Calculated properties

Calculations on SrP (space group P-6m2) (on the lattice of CaP) with hybrid DFT (HSE06) yield a calculated E$_g$ (direct) of 1.702 eV.
With hybrid DFT (HSE06), we obtain for SrGa$_2$S$_4$ (strontium thiogallate) (space group I422) a calculated E$_g$ (direct) of 4.088 eV and a hole conductivity effective mass (directional harmonic mean) of 0.824 m0.
Calculations on LiO (lithium peroxide) (space group P4$_2$/mnm) (+1.6% uniaxial deformation along [100]) with hybrid DFT (HSE06) yield a calculated E$_g$ (direct) of 5.948 eV, an E$_{strained}$ − E$_{unstrained}$ of 0.105 meV/atom and a uniaxial tensile stress (negative in compression) of 0.223 GPa. In the lab, unstrained LiO (P63/mmc) shows an optical gap of 3.0 eV (powder, 295 K, UV/Vis diffuse reflectance).
With GW (G0W0@PBEsol), we obtain for cadmium yttrium selenide (CdY$_4$Se$_7$) (space group Cm) a calculated E$_g$ (direct) of 1.997 eV.